Calculated properties

| Compound | Space group | System | Method | Average volume per atom [Å3/atom] | measured |
|---|---|---|---|---|---|
| Ti6SnPb | P-3 | 3 + 3 superlattice | DFT (r2SCAN) | 18.1 | - |
| MgCdTe2 | P-3m1 | 3 + 3 superlattice | PET-OMat-S (machine-learned potential) | 28.0 | - |
| AlBi4InSr2 | P4/mmm, No. 123 | 1/1 superlattice | PET-MAD-S 1.6 (machine-learned potential) | 30.3 | - |
| BaNi2Si4SrZn2 | C222, No. 21 | - | DFT (r2SCAN) | 18.2 | - |
| NbTaTi2 | Pmm2, No. 25 | 1/1 superlattice | DFT (r2SCAN) | 17.6 | - |
| YLuTa2S8 | P2/m | 1 + 1 superlattice | HSE06+D3 | 23.2 | - |
| zinc-blende InN | - | - | DFT (PBEsol) | 15.5 | InN (P63mc): volume = 15.39 Å³/atom (diffraction) |
| perovskite KO3Ta | - | - | DFT (PBEsol) | 12.7 | volume = 12.69 Å³/atom (298 K, diffraction) |
| FeCo2Ni2 | P4/m | 1 + 1 superlattice | MACE-MPA-0 (machine-learned potential) | 11.2 | - |
| TiCdMg2 | P4/mmm | - | DFT (PBEsol) | 19.2 | - |
| Ni2Pt2Ti | P2/m, No. 10 | 1/1 superlattice | EAM (force field) | 13.5 | - |
| Al2Rh | Fm-3m, No. 225 | - | DFT (PBEsol) | 16.5 | - |
| ZrTiTaVN2 | Pma2 | 2 + 2 superlattice | DFT (r2SCAN) | 12.8 | - |
| MgSnSe2 | P4/mmm | 1 + 1 superlattice | DFT (PBEsol) | 23.7 | - |
| BaGaGe2Pt | I4mm, No. 107 | - | MACE-MPA-0 (machine-learned potential) | 22.2 | - |
| O2Sn | P42/nmc, No. 137 | - | hybrid DFT (HSE06) | 11.4 | O2Sn (P42/mnm): volume = 11.92 Å³/atom (diffraction) |
| Mg2Cd2Hg2S4TeSe | Cm | 2 + 2 superlattice | PET-OMat-S (machine-learned potential) | 27.6 | - |
| GdPd2Ru2Y | Pmma, No. 51 | 2/2 superlattice | DFT (PBEsol) | 17.7 | - |
| LiSeSmTe | R3m, No. 160 | 1/1 superlattice | DFT (r2SCAN) | 27.2 | - |
| La6LuO2Y | P4/mmm, No. 123 | 1/1 superlattice | hybrid DFT (HSE06) | 27.9 | - |
| CuNi2 | P-3m1, No. 164 | - | DFT (PBEsol) | 10.7 | - |
| 4H-CGe | - | - | SCAN+rVV10 | 11.9 | - |
| CuO3Sr2 | Immm, No. 71 | - | DFT (r2SCAN) | 14.5 | volume = 14.54 Å³/atom (diffraction) |
| Cr2IrNb4Rh | P4/mmm, No. 123 | 2/2 superlattice | DFT (r2SCAN) | 15.3 | - |